hybrid DFT (HSE06) run on Cs₂SiB₄O₉ [#5] finished: calculated least direct gap = 6.44 eV
hybrid DFT (HSE06) run on LiTlSe [#129] finished: calculated least direct gap = 1.28 eV, calculated band gap with spin-orbit coupling = 1.06 eV
hybrid DFT (HSE06) run on defect chalcopyrite zinc thiogallate [#82] finished: calculated least direct gap = 3.49 eV, density = 3.71 g/cm³, energy above competing phases = -29 meV/atom [experiment: density 3.8 g/cm³ (defect chalcopyrite, structure uncertain)]
hybrid DFT (HSE06) run on Y₂CSe [#166] finished: calculated least direct gap = 0.85 eV
hybrid DFT (HSE06) run on ferroelectric barium aluminate finished: calculated least direct gap = 5.85 eV [experiment: optical gap 6.5 eV (roughly, at 10 K, by ultraviolet excitation spectroscopy, on a powder)]
hybrid DFT (HSE06) run on SrCaYBiO₆ [#4] finished: calculated least direct gap = 4.03 eV, calculated band gap with spin-orbit coupling = 3.86 eV
HSE06+D3 run on Bi₃B₅O₁₂ [#62] finished: calculated least direct gap = 5.00 eV, calculated band gap with spin-orbit coupling = 4.37 eV, density = 6.28 g/cm³, energy above competing phases = 18 meV/atom
hybrid DFT (HSE06) run on BaV₃O₈ [#11] finished: calculated least direct gap = 3.00 eV
r2SCANh run on CoTi2O5 [Cmcm] finished: calculated least direct gap = 2.53 eV, density = 4.31 g/cm³, energy above competing phases = -7 meV/atom
hybrid DFT (HSE06) run on HgZnBe2Se4 [I-42m] finished: calculated least direct gap = 2.40 eV, calculated band gap with spin-orbit coupling = 2.26 eV
hybrid DFT (HSE06) run on huntite-type yttrium gallium borate finished: calculated least direct gap = 7.05 eV, calculated band gap with spin-orbit coupling = 6.77 eV
HSE06+D3 run on PdSe₂O₅ [#15] finished: calculated least direct gap = 3.00 eV, calculated band gap with spin-orbit coupling = 2.98 eV, density = 4.99 g/cm³, energy above competing phases = -17 meV/atom